Computed values

formula & space group & system & expt. & functional & remark & result \\
\hline
YPtAuAg & I$\bar{4}$m2, No. 119 & +1% uniaxial strain along [001] & - & HSE06 hybrid DFT & - & mean atomic volume 18.8 Å^3/atom \\
BaZrN$_2$ & P4/nmm, No. 129 & - & smallest direct gap = 1.99 eV (298 K, diffuse reflectance) & optB88-vdW & - & theoretical minimum vertical band gap 1.105 eV \\
C (carbon) & Fd$\bar{3}$m, No. 227 & -2.4% uniaxial strain along [111] & - & MS0 & - & elastic strain energy 13.83 meV per atom; uniaxial normal stress (compression negative) -32.79 GPa \\
CoPt3 & Pm-3m & +1.5% biaxial strain in the (001) plane & unstrained CoPt3 (Pm-3m): ordered moment = 1.64 μB (for Co, polarized neutron diffraction) & DFT-LDA & - & electronic density of states near the Fermi level (within about 0.2 eV) 1.498 states/eV per atom; average electron speed at the Fermi level 2.949 10⁵ m/s; spin polarisation of the electronic states near the Fermi level -42.67 %; highest spin magnetic moment among all atomic sites 2.014 μB \\
AuAlSiSe4 & I-4 & - & - & r²SCAN+D3(BJ)+SOC & - & mean atomic volume 23.6 Å^3/atom \\
SrZn$_2$SnSi & I4mm, No. 107 & - & - & HSE06 hybrid DFT & doubtful: it includes the strain energy of another functional's geometry & formation energy from the elements -0.30 eV atom⁻¹ \\
HfRh2Zn & Fm-3m & on the lattice of HfAu2Zn & - & MS0 & - & electronic density of states near the Fermi level (within about 0.2 eV) 0.204 states/eV per atom; average electron speed at the Fermi level 4.327 10⁵ m/s \\
Lu$_2$Si$_2$O$_7$ (lutetium pyrosilicate) & Fd$\bar{3}$m, No. 227 & - & - & MACE-MPA-0 (machine-learned potential) & - & formation energy from the elements -3.31 eV atom⁻¹ \\
Hg$_2$Zn$_3$SSe$_4$ & R3m, No. 160 & +2.4% biaxial strain in the (11-20) plane & - & r2SCAN meta-GGA & - & unit-cell parameter a 4.155 Å; c-axis lattice parameter 51.96 Å; volumetric mass density 6.201 g/cc; average nearest-neighbor distance ⟨d$_{NN}$⟩ 2.499 Å; shortest S–X distance (X in the first shell) 2.343 Å; distance from sulfur to the furthest atom in its first coordination sphere 2.582 Å \\
Lu$_6$AlGaN$_2$ & Fm$\bar{3}$m, No. 225 & on the lattice of Sc6AlGaN2 & - & HSE06 hybrid DFT & - & min. optical phonon freq. at Γ (imag. as negative) 36.83 cm-1 \\
Ti$_3$Ru$_4$Cu & Pmmm, No. 47 & on the lattice of Ti3Ru4Al & - & LAK & - & electronic density of states near the Fermi level (within about 0.2 eV) 0.656 states/eV per atom \\
1T-manganese diselenide & - & - & - & HSE06 hybrid DFT & - & theoretical electronic band gap 0.00 eV \\
K$_4$H$_3$F & I4/mmm, No. 139 & at 6 GPa & - & DFT (PBEsol) & - & low-frequency dielectric constant 5.4 \\
La$_6$P$_4$SeS & C2/m, No. 12 & - & - & SevenNet-0 (machine-learned potential) & - & formation energy from the elements -1.81 eV atom⁻¹ \\
Rb$_2$HOBr & P2$_1$/m, No. 11 & - & - & r2SCAN meta-GGA & - & formation energy from the elements -1.68 eV atom⁻¹ \\
HfNbTi2N4 & I4/mmm & - & - & PET-OMAD-S (machine-learned potential) & - & elastic stiffness coefficient c$_{44}$ 93.82 GPa; ν (Hill average) 0.284; longitudinal sound velocity v$_l$ (polycrystalline) 7.323 km s⁻¹; transverse acoustic velocity v$_T$ in polycrystalline form 4.022 km s⁻¹; Debye characteristic temperature from elastic data 615.2 K \\